Within HSE06, PbLa$_2$I$_2$ [P$\bar{3}$m1, no. 164] is found to have a computed energy band gap of 0.5 eV.
Within HSE06, TlSrBr$_3$ [Cmcm, no. 63] is found to have a computed energy band gap of 4.5 eV.
Within HSE06, Rb3Cd2Br2F5 [I4/mmm] is found to have a computed energy band gap of 4.5 eV.
Within DD-r2SCANH with spin-orbit coupling, SrCdAs2O7 [P-1] is found to have a computed energy band gap of 6.2 eV.
Within r2SCAN+rVV10, BaSeS [Cc, no. 9] is found to have a computed energy band gap of 1.4 eV.
β-sulfur trioxide [P2$_1$/c, no. 14] was studied in r2SCAN, where its computed energy band gap equals 6.2 eV.
Within r2SCAN, YNb$_2$N$_4$ [C2/m, no. 12] is found to have a computed energy band gap of 0.0 eV.
Within HSE06, Cs$_2$PdBr$_4$F$_2$ [I4/mmm, no. 139] is found to have a computed energy band gap of 1.2 eV.
Within HSE06, Tl$_4$OF$_2$ [I$\bar{4}$2m, no. 121] is found to have a computed energy band gap of 1.6 eV.
ZnNiSb$_2$F$_{16}$ [P2$_1$/c, no. 14] was studied in r2SCAN+rVV10, where its computed energy band gap equals 1.7 eV.
Na$_2$HfS$_3$ [C2/m, no. 12] was studied in HSE06, where its computed energy band gap equals 3.0 eV.
alpha-NaFeO2-type SrHfN2 [R-3m] was studied in r2SCAN, where its computed energy band gap equals 0.6 eV.
SrCeTa2O8 [C2] was studied in HSE06, where its computed energy band gap equals 3.1 eV.
Within HSE06, Zn$_4$In$_3$Al$_5$Se$_{16}$ [P$\bar{4}$, no. 81] is found to have a computed energy band gap of 2.6 eV.
Within HSE06, Pb3O2Se [C2/m] is found to have a computed energy band gap of 0.3 eV.
Experiment gives CsCu2Cl3 (Cmcm) an optical gap of 4.33 eV (film, 90 K, optical absorption). Within r2SCAN+rVV10, CsCu$_2$Cl$_3$ [Cmcm, no. 63] is found to have a computed energy band gap of 2.0 eV.